Computed values

With r2SCAN meta-GGA, we obtain for RhSb<sub>2</sub>O<sub>6</sub> in P4<sub>2</sub>/mnm a V/N of 11.9 Å³/atom.
Calculations on SrCoSi<sub>2</sub> in R-3m with r2SCAN meta-GGA yield a V/N of 18.7 Å³/atom.
Calculations on Na6Mg(SO4)4 in P21/c with r2SCAN meta-GGA yield a V/N of 12.3 Å³/atom. In experiments on Na6Mg(SO4)4 (P21/c), the volume is 12.57 Å³/atom (diffraction).
With r2SCAN meta-GGA, we obtain for PdIrSbO<sub>6</sub> in P-31c a V/N of 11.6 Å³/atom.
With r2SCAN meta-GGA, we obtain for NaBa<sub>5</sub>Pd<sub>2</sub> in Immm a V/N of 44.8 Å³/atom.
Calculations on Rb<sub>2</sub>PaMoO<sub>6</sub> in I4/mmm with r2SCAN meta-GGA yield a V/N of 14.8 Å³/atom.
Calculations on MgZrCo in Cmcm with r2SCAN meta-GGA yield a V/N of 18.6 Å³/atom.
With r2SCAN meta-GGA, we obtain for UO<sub>2</sub>Br<sub>2</sub> in Pnma a V/N of 23.6 Å³/atom.
Calculations on SrCaZn in P4/nmm with r2SCAN meta-GGA yield a V/N of 33.7 Å³/atom.
Calculations on ScTe<sub>3</sub> in P2<sub>1</sub>/m with r2SCAN+rVV10 yield a V/N of 29.9 Å³/atom.
With r2SCAN meta-GGA, we obtain for Y<sub>5</sub>RuZn<sub>4</sub> in P4/mmm a V/N of 22.0 Å³/atom.
Calculations on CrMnPt<sub>6</sub> in P4/mmm with r2SCAN meta-GGA yield a V/N of 14.9 Å³/atom.
With r2SCAN meta-GGA, we obtain for Ag<sub>3</sub>Sb<sub>3</sub>O<sub>6</sub>(PO<sub>4</sub>)<sub>2</sub> in P2<sub>1</sub>/c a V/N of 12.4 Å³/atom.
Calculations on Mg<sub>16</sub>VAl<sub>12</sub> in R3m with r2SCAN meta-GGA yield a V/N of 19.4 Å³/atom.
Calculations on Nb<sub>2</sub>Fe<sub>3</sub>Co in P6<sub>3</sub>/mmc with r2SCAN meta-GGA yield a V/N of 13.6 Å³/atom.
With r2SCAN meta-GGA, we obtain for Na<sub>2</sub>In<sub>2</sub>S<sub>3</sub> in C2/m a V/N of 24.7 Å³/atom.
With r2SCAN+U, we obtain for CrGeNbO6 in P42nm a V/N of 10.4 Å³/atom.
With r2SCAN meta-GGA, we obtain for Hf3V2Ge3 in P63/mcm a V/N of 16.9 Å³/atom.
Calculations on BaMnGe in P4/nmm with r2SCAN meta-GGA yield a V/N of 26.9 Å³/atom. When it is measured, the volume is 26.73 Å³/atom (diffraction).
With r2SCAN meta-GGA, we obtain for La5AuAl19 in I4mm a V/N of 21.1 Å³/atom.
With r2SCAN meta-GGA, we obtain for CaMg<sub>6</sub>Ga<sub>6</sub> in Immm a V/N of 19.9 Å³/atom.
With r2SCAN+rVV10, we obtain for Sr2AuGaP in P21/m a V/N of 26.7 Å³/atom.
Calculations on SrMgInGe2 in I-4m2 with r2SCAN meta-GGA yield a V/N of 24.2 Å³/atom.
Calculations on W<sub>3</sub>Ru in Pm-3n with r2SCAN meta-GGA yield a V/N of 15.4 Å³/atom.
Calculations on Sc<sub>5</sub>Zn<sub>4</sub>In in P4/mmm with r2SCAN meta-GGA yield a V/N of 19.2 Å³/atom.
Calculations on Sr<sub>3</sub>Rh<sub>2</sub>O<sub>6</sub> in R-3c with r2SCAN meta-GGA yield a V/N of 13.4 Å³/atom.
With r2SCAN meta-GGA, we obtain for Sr2PdAuGa4 in Amm2 a V/N of 22.1 Å³/atom.
With r2SCAN meta-GGA, we obtain for MoNiAs in Pnma a V/N of 13.5 Å³/atom.
With r2SCAN meta-GGA, we obtain for SrLa<sub>2</sub>IrO<sub>6</sub> in P2<sub>1</sub>/c a V/N of 14.6 Å³/atom.
Calculations on Y<sub>2</sub>Sc<sub>4</sub>S<sub>9</sub> in P-3c1 with r2SCAN meta-GGA yield a V/N of 22.5 Å³/atom.
Calculations on CuSbAsTe in R-3m with r2SCAN+rVV10 yield a V/N of 25.9 Å³/atom.
With r2SCAN meta-GGA, we obtain for Cu<sub>2</sub>CoTi<sub>3</sub>S<sub>8</sub> in R-3m a V/N of 17.2 Å³/atom.